DFT results

compound; symmetry; case; functional; remark; volume [Å^3/atom]; experimental value
MgGa₂GeN₄; I4̄2m; -; HSE; -; 11.5; -
Mn3Cu3Se8; R-3m; spins parallel; WC; -; 19.6; -
MgHgGe₂P₄; I4̄; -; HSE; -; 22.1; -
bismuth(III) bromide (BiBr₃); P2₁/c; uniaxially strained by -1% along [010]; PET-OMat-S+D3(BJ) (machine-learned potential); -; 35.2; unstrained BiBr3 (C2/m): volume 36.37 Å³/atom (diffraction)
HfNb3Co8Ru4; Pm-3m; -; GGA-PBEsol; -; 13.1; -
C₂₀H₁₄N₂O₈; P1̄; -; optPBE-vdW; -; 9.8; volume 9.84 Å³/atom (296 K, diffraction)
Au₂CuZn; P4/mmm; -; r²SCAN; -; 15.1; -
Ag₂MgI₄; Cmmm; -; vdW-DF2; -; 34.9; -
LuCuP₂; P4/nmm; -; SG4; -; 15.5; -
Zr₂PdLi₃Al₂; P3m1; -; MACE-MPA-0 (machine-learned potential); -; 17.3; -
UCuP2; I4/mmm; -; GGA-PBEsol; -; 15.8; -
MnFePtNi; Imm2; -; MACE-MPA-0 (machine-learned potential); -; 13.0; -
titanium(III) oxyfluoride (TiOF); P4₁2₁2; -; MACE-MPA-0 (machine-learned potential); -; 11.8; -
AgAlSe2; Ibam; -; HSE; doubtful: it relaxed to a cell whose proportions differ from the given one's by over 8%; 27.1; AgAlSe2 (I-42d): volume 23.83 Å³/atom (diffraction)
Ti₆In₂O; P3̄m1; initial structure: C2/m; GGA-PBEsol; -; 15.7; -
HfZr₃Ti₃In; P3m1; -; SOGGA; -; 19.8; -
Al₂GeS; I4̄2d; P = 2 GPa; MACE-MPA-0 (machine-learned potential); -; 21.7; -
hexagonal WSi2; P6222; -0.8% uniaxial strain along [1-100]; PET-MAD-S 1.6 (machine-learned potential); -; 13.2; unstrained WSi2 (I4/mmm): volume 13.48 Å³/atom (diffraction)
niobium(II) sulfide (NbS); P6̄m2; biaxially strained by +1.5% in the (0001) plane; optB88-vdW; -; 16.3; unstrained NbS (P-6m2): volume 15.55 Å³/atom (diffraction)
PoSe3; Im-3m; +2.25% biaxial strain in the (001) plane; GGA-PBEsol; -; 26.0; -
V2MoCrN4; P-6m2; -; MACE-MPA-0 (machine-learned potential); -; 9.1; -
Ca₂GeSb₂; Cmc2₁; -; PET-OMat-S (machine-learned potential); -; 29.6; -
TiNbCo₂Si₄; P4̄m2; -; SevenNet-0 (machine-learned potential); -; 13.4; -
rock-salt NbC; Fm-3m; -; PET-MAD-S 1.6 (machine-learned potential); -; 11.4; volume 11.16 Å³/atom (diffraction)